First-principles data

| Compound | Symmetry | experimental value | Functional | Remark | Result |
|---|---|---|---|---|---|
| CrRhGeO6 | #102 | - | HSE06 | - | calculated Eg^dir 0.09 eV |
| ordered CrSe0.5S1.5 | #156 | - | HSE06 | - | calculated Eg^dir 0.73 eV |
| Cu2HfTeSe2 | #12 | - | r2SCAN | - | calculated Eg^dir 0.38 eV; calculated band gap including spin-orbit coupling 0.30 eV |
| Cr(SeO3)2 | #14 | - | HSE06 | - | calculated Eg^dir 2.02 eV |
| Cs2KCd2Cl7 | #139 | - | HSE06 | - | calculated Eg^dir 4.50 eV; calculated band gap including spin-orbit coupling 3.88 eV |
| TlHgGaF6 | #149 | - | r2SCAN | - | calculated Eg^dir 3.31 eV; calculated band gap including spin-orbit coupling 2.99 eV |
| NdAl3Br12 | #152 | - | HSE06 | 4f levels left out | calculated Eg^dir 4.64 eV |
| C9H13N4NdO9 | #2 | - | HSE06 | 4f levels left out | calculated Eg^dir 4.10 eV |
| KRuO3 | #148 | - | HSE06 | - | calculated Eg^dir 2.20 eV |
| RbCuICl6 | C2 | - | r²SCAN+rVV10 | - | calculated Eg^dir 1.29 eV; calculated band gap including spin-orbit coupling 1.20 eV |
| Al2SnOCl6 | P21/c | - | HSE06 | - | calculated Eg^dir 4.98 eV; calculated band gap including spin-orbit coupling 4.83 eV; calculated direct gap Eg,dir with spin-orbit coupling included 4.88 eV |
| Sb4O5Cl2 | #14 | band gap 3.4 eV (powder, UV-vis absorption edge) | HSE06 | - | calculated Eg^dir 3.95 eV; calculated band gap including spin-orbit coupling 3.41 eV; calculated direct gap Eg,dir with spin-orbit coupling included 3.88 eV |
| ordered Rb1.5K0.5TlBr3 | #12 | - | HSE06 | - | calculated Eg^dir 4.52 eV; calculated band gap including spin-orbit coupling 4.30 eV; calculated direct gap Eg,dir with spin-orbit coupling included 4.30 eV |
| SrGe3Se4 | #6 | - | r²SCAN+rVV10 | - | calculated Eg^dir 0.67 eV |
| RbSnPO4 | #11 | - | HSE06 | - | calculated Eg^dir 4.76 eV; calculated band gap including spin-orbit coupling 4.46 eV; calculated direct gap Eg,dir with spin-orbit coupling included 4.75 eV |
| SrMn(AsO4)2 | #12 | - | GW (G0W0 from r²SCAN) | - | calculated Eg^dir 3.80 eV; calculated band gap including spin-orbit coupling 3.73 eV; renormalisation factor Z at the valence-band maximum 0.72; QP weight at the CBM 0.70 |
| triclinic (NH4)2Mo4O13 | - | - | HSE06 | - | calculated Eg^dir 4.65 eV; calculated band gap including spin-orbit coupling 4.59 eV |
| LiScPu2O8 | Cmmm | - | r2SCAN | - | calculated Eg^dir 0.64 eV; calculated band gap including spin-orbit coupling 0.58 eV |
| PuGeF6 | #225 | - | HSE06 | - | calculated Eg^dir 2.79 eV |
| Zr2CoRhBi2 | #6 | - | HSE06 | - | calculated Eg^dir 1.15 eV; calculated band gap including spin-orbit coupling 0.96 eV; calculated direct gap Eg,dir with spin-orbit coupling included 1.07 eV |
| Na2U2SnSe6 | C2/m | - | HSE06 | - | calculated Eg^dir 1.81 eV |
| EuSnTeO6 | #149 | - | HSE06 | - | calculated Eg^dir 0.20 eV |
| TlTaO4 | P2/c | - | HSE06 | - | calculated Eg^dir 3.90 eV; calculated band gap including spin-orbit coupling 3.66 eV; calculated direct gap Eg,dir with spin-orbit coupling included 3.90 eV |
| BaAu2SnS4 | #20 | - | HSE06 | - | calculated Eg^dir 1.81 eV; calculated band gap including spin-orbit coupling 1.39 eV; calculated direct gap Eg,dir with spin-orbit coupling included 1.74 eV |
| InRuF6 | C2/m | - | HSE06 | - | calculated Eg^dir 2.89 eV |
| cervantite (SbO2) | - | band gap 3.26 eV (powder, UV-vis absorption at room temperature) | HSE06 | - | calculated Eg^dir 3.32 eV; calculated band gap including spin-orbit coupling 3.28 eV; calculated direct gap Eg,dir with spin-orbit coupling included 3.31 eV |
| RbTl2SbO4 | #8 | - | HSE06 | - | calculated Eg^dir 3.32 eV; calculated band gap including spin-orbit coupling 3.26 eV; calculated direct gap Eg,dir with spin-orbit coupling included 3.26 eV |
| KAtBr4 | #140 | - | HSE06 | - | calculated Eg^dir 2.82 eV; calculated band gap including spin-orbit coupling 2.61 eV; calculated direct gap Eg,dir with spin-orbit coupling included 2.61 eV |
| Rb5CmO4 | #59 | - | HSE06 | - | calculated Eg^dir 2.61 eV; calculated band gap including spin-orbit coupling 2.08 eV |
| KZnNpO5 | #15 | - | HSE06 | - | calculated Eg^dir 2.88 eV; calculated band gap including spin-orbit coupling 2.32 eV; calculated direct gap Eg,dir with spin-orbit coupling included 2.32 eV |
| 3R-MoSeS | R3m | MoSeS (P3m1): optical gap 1.68 eV (film, 1 layer, photoluminescence) | HSE06 | - | calculated Eg^dir 2.01 eV; calculated band gap including spin-orbit coupling 1.35 eV |
| Na2BaUF8 | #1 | - | HSE06 | - | calculated Eg^dir 3.51 eV |